Calculated properties

Lu4NiCd in F-43m by PBEsol -> a-axis length 12.96 Å, density 10.63 g cm⁻³, mean NN distance 2.836 Å; vs observed: a = 13.219 Å (Guinier powder X-ray diffraction)
NbCr2ZrP4 in Pm, pressurized to 6 GPa by PBE -> a-axis length 5.819 Å, b-axis length 3.447 Å, c lattice constant 6.356 Å, density 5.626 g cm⁻³, mean NN distance 2.414 Å, average distance from the Zr site to its 6 nearest neighbors 2.568 Å
GeSb2Se2Te2 in I-4m2, pressurized to 4 GPa by r2SCAN -> a-axis length 5.808 Å, c lattice constant 11.03 Å, density 6.512 g cm⁻³, mean NN distance 2.811 Å, distance from selenium to the closest atom in its first coordination shell 2.711 Å, maximum first-shell Se–neighbour separation r_max 2.904 Å
BiTe in P-3m1, -1.2% biaxial strain in the (0001) plane by PBE+D3(BJ) -> a-axis length 4.372 Å, c lattice constant 24.15 Å, density 8.387 g cm⁻³, mean NN distance 3.092 Å, distance from tellurium to the closest atom in its first coordination shell 3.064 Å, maximum first-shell Te–neighbour separation r_max 3.241 Å; vs observed: unstrained BiTe (P-3m1): a = 6.47 Å (298 K); unstrained BiTe (tsumoite, P-3m1): density = 8.23 g/cm³ (calculated from X-ray cell)
cubic SnTe by r2SCAN -> a-axis length 6.376 Å, density 6.313 g cm⁻³, mean NN distance 3.188 Å, distance from tin to the closest atom in its first coordination shell 3.188 Å, maximum first-shell Sn–neighbour separation r_max 3.188 Å; vs observed: a = 6.298 Å (cubic), density = 6.44 g/cm³
Ag3In3Sb2 in Pmm2, pressurized to 4 GPa by PBE -> a-axis length 4.403 Å, b-axis length 6.041 Å, c lattice constant 6.818 Å, density 8.347 g cm⁻³, mean NN distance 2.923 Å
CuSbTe2 in R3m by r2SCAN -> a-axis length 4.335 Å, c lattice constant 23.34 Å, density 5.777 g cm⁻³, mean NN distance 2.675 Å
Sc2AlN3 in I4/mmm, biaxial ε∥ = -1.2%, (110) plane by PBE -> a-axis length 3.119 Å, c lattice constant 12.91 Å, density 4.203 g cm⁻³, mean NN distance 2.082 Å, distance from aluminum to the closest atom in its first coordination shell 2.059 Å, maximum first-shell Al–neighbour separation r_max 2.227 Å
Zr6CN5 in C2/m, +1.5% biaxial strain in the (010) plane by PBE -> a-axis length 10.47 Å, b-axis length 4.589 Å, c lattice constant 6.627 Å, density 6.916 g cm⁻³, mean NN distance 2.295 Å, distance from carbon to the closest atom in its first coordination shell 2.295 Å
CoNi4Si10 in C2/m, ε_[010] = +1.5%, uniaxial by PBE -> a-axis length 12.68 Å, b-axis length 3.891 Å, c lattice constant 9.357 Å, density 4.782 g cm⁻³, mean NN distance 2.331 Å, distance from silicon to the closest atom in its first coordination shell 2.314 Å
InGaSb2 in P3m1 by PBEsol -> a-axis length 4.454 Å, c lattice constant 7.351 Å, density 5.628 g cm⁻³, mean NN distance 2.698 Å, distance from indium to the closest atom in its first coordination shell 2.777 Å, maximum first-shell In–neighbour separation r_max 2.822 Å
AgNiW2O8 in C2/c by PBE+U -> a-axis length 9.634 Å, b-axis length 11.83 Å, c lattice constant 5.097 Å, conventional unit-cell parameter β 92.70 degrees